Simulation summary

Formula; Space group; System; Functional; Volume [Å³/atom]; lab value
rock-salt zirconium(IV) carbide; -; -; GGA-PBEsol; 13; volume 12.98 Å³/atom (298 K, diffraction)
IrRe3; I4/mmm; under biaxial strain of -1% in the (001) plane; GGA-PBEsol; 14; -
TiHfN2; P4/mmm; -; GGA-PBE; 11; -
SnIn; P6_3/mmc; under biaxial strain of +1% in the (11-20) plane; GGA-PBEsol; 28; -
aluminum trichloride (AlCl3); C2/m; -; PBE+D3(BJ); 22; volume 22.09 Å³/atom (diffraction)
AlWTi; P-6m2; pressurized to 5 GPa; EAM (force field); 17; -
FeCoNi; I4mm; at 8 GPa; MEAM (force field); 11; -
BiAuCu2; F-43m; -; GGA-PBE; 19; -
ZrTiSi2; P21/m; +1% biaxial strain in the (100) plane; GGA-PBE; 17; -
Ni4WNb3Si4; Pm; -; GGA-PBEsol; 13; -
BeGeP2; R3m; -; GGA-PBEsol; 17; -
LiRh; P-6m2; -; PBE+rVV10L; 13; -
elemental barium-I; -; -; PBE+D4; 63; volume 63.44 Å³/atom (300 K, diffraction)
Ca4GeN4; P2_1/c; under biaxial strain of -1.5% in the (010) plane; PET-OMat-S (machine-learned potential); 15; -
AlGaO3; R3m; under biaxial strain of +1% in the (0001) plane; GGA-PBEsol; 10; -
GeSi3; Fmm2; -1% uniaxial strain parallel to [001]; Tersoff (force field); 22; -